Simulation summary

Nb3W5 in P4/mmm; HSE; mean atomic volume: 16.4 Å³ per atom
HfTa2W3 in P-3m1; GGA-PBEsol; mean atomic volume: 16.9 Å³ per atom
In2Bi2S5 in P-3m1; rVV10; mean atomic volume: 25.4 Å³ per atom
SrH2Se2 in C2/m; r2SCAN+D4; mean atomic volume: 24.8 Å³ per atom
Ba6HfO8 in Fm-3m; SevenNet-0 (machine-learned potential); mean atomic volume: 21.3 Å³ per atom
Cd3PbTe4 in Pmm2; PET-MAD-S 1.6 (machine-learned potential); mean atomic volume: 38.0 Å³ per atom
CsKNaLuF6 in I-4; r²SCAN; mean atomic volume: 17.1 Å³ per atom
WO2 in Fm-3m, +0.5% biaxial strain in the (001) plane; r²SCAN; mean atomic volume: 9.8 Å³ per atom; vs experiment: unstrained WO2 (P21/c): volume 11.09 Å³/atom (diffraction)
ZrNbN2 in Pmmn; r2SCAN+D3(BJ); mean atomic volume: 11.3 Å³ per atom
YScCuIn in F-43m; SevenNet-l3i5 (machine-learned potential); mean atomic volume: 22.5 Å³ per atom
Pb4MgS3Se2 in I4mm; r2SCAN+rVV10; mean atomic volume: 25.9 Å³ per atom
AgAl in Cmcm; r²SCAN; mean atomic volume: 16.7 Å³ per atom; vs experiment: AgAl (R-3m): volume 17.18 Å³/atom (diffraction)